MACE-MPA-0 (machine-learned potential) predicts that MnFePt$_2$ [Pmmm, no. 47] (remark: not the ground state) has a compression modulus of 193 GPa.
PET-OMat-S (machine-learned potential) gives NiSnV2O8 [C2/m] a compression modulus of 77 GPa.
In experiments on Cu (Fm-3m), the bulk modulus is 138 GPa (fcc). DFT-PBEsol gives fcc Cu (remark: doubtful) a compression modulus of 175 GPa.
Experimentally, K (Im-3m) has a bulk modulus of 3.2 GPa (300 K). DFT-PBEsol gives bcc K a compression modulus of 4 GPa.
MACE-MPA-0 (machine-learned potential) predicts that Mn$_2$Rh$_3$Au$_3$ [P-4m2, no. 115] has a compression modulus of 161 GPa.
PET-OMat-S (machine-learned potential) gives Eu$_2$HgAl [Fm-3m, no. 225] a compression modulus of 34 GPa.
PET-MAD-S 1.6 (machine-learned potential) predicts that TiNb$_3$WC$_5$ [R3m, no. 160] has a compression modulus of 264 GPa.
Experiment gives Au (Fm-3m) a bulk modulus of 173.2 GPa (fcc, 293 K). WC gives fcc Au a compression modulus of 162 GPa.
PET-OMat-S (machine-learned potential) gives Al$_4$SbPAs$_2$ [Pm, no. 6] a compression modulus of 64 GPa.
PET-OMat-S (machine-learned potential) predicts that WPt$_2$Si$_3$ [Pmc2$_1$, no. 26] has a compression modulus of 190 GPa.
MACE-MPA-0 (machine-learned potential) gives TaNiAl [Cmmm, no. 65] (remark: doubtful: it relaxed to a cell whose proportions differ from the given one's by over 8%) a compression modulus of 165 GPa.
DFT-PBEsol predicts that Cs$_2$MgS$_2$O$_6$ [R-3m, no. 166] has a compression modulus of 29 GPa.
SevenNet-0 (machine-learned potential) gives Al$_2$PAs [R3m, no. 160] a compression modulus of 79 GPa.
EAM (force field) predicts that L12 Pt$_3$Fe (remark: not the ground state) has a compression modulus of 275 GPa.
Experiment gives VCl2 (P-3m1) a bulk modulus of 22.5 GPa. rVV10 gives VCl$_2$ [C2/m, no. 12] a compression modulus of 28 GPa.
PET-OMAD-S+D3(BJ) (machine-learned potential) gives PbCdI₄ [P3m1] a compression modulus of 21 GPa.
DFT-PBEsol predicts that YScIn$_2$N$_4$ [R-3m, no. 166] has a compression modulus of 183 GPa.
PET-MAD-S 1.6 (machine-learned potential) predicts that PbSnSTe [C2/m, no. 12] has a compression modulus of 45 GPa.
SevenNet-l3i5 (machine-learned potential) gives CoPt3Ni2 [C2/m] a compression modulus of 223 GPa.
PBE+D3(BJ) gives ReSSe [P3m1] a compression modulus of 49 GPa.
MACE-MPA-0 (machine-learned potential) predicts that Mg$_2$SSe [P3m1, no. 156] has a compression modulus of 49 GPa.
PET-OMat-S+D3(BJ) (machine-learned potential) predicts that ScAsSe$_2$Te [R3m, no. 160] has a compression modulus of 46 GPa.
In experiments on unstrained AlAs (zincblende, F-43m), the bulk modulus is 74 GPa. DFT-PBE gives WZ AlAs (in the GaAs lattice) a compression modulus of 65 GPa.
DFT-PBEsol gives InGaAlP$_3$ [P3m1, no. 156] a compression modulus of 78 GPa.
PET-MAD-S 1.6 (machine-learned potential) gives Ca$_3$PbF$_8$ [Cmmm, no. 65] a compression modulus of 81 GPa.
DFT-PBE predicts that CuGaSSe [Cc, no. 9] has a compression modulus of 67 GPa.
PET-OMat-S (machine-learned potential) predicts that Nb$_3$Cr$_3$Ga$_2$ [Pmm2, no. 25] has a compression modulus of 160 GPa.
MACE-MPA-0 (machine-learned potential) predicts that GeZn$_3$O$_4$ [P4/mmm, no. 123] has a compression modulus of 141 GPa.
Measurements on VSi2 (P6422) find a bulk modulus of 167.2 GPa (single crystal, Hill average of measured single-crystal elastic constants). DFT-r2SCAN predicts that C40 VSi$_2$ [P6$_4$22, no. 181] has a compression modulus of 189 GPa.
PET-OMat-S+D3(BJ) (machine-learned potential) predicts that Hf$_3$Ge$_3$Si$_6$N$_{16}$ [P1, no. 1] has a compression modulus of 157 GPa.
SevenNet-0 (machine-learned potential) gives HfRhSi [P-62m, no. 189] a compression modulus of 181 GPa.
SevenNet-0 (machine-learned potential) gives BiRuFe$_2$O$_6$ [R3, no. 146] a compression modulus of 114 GPa.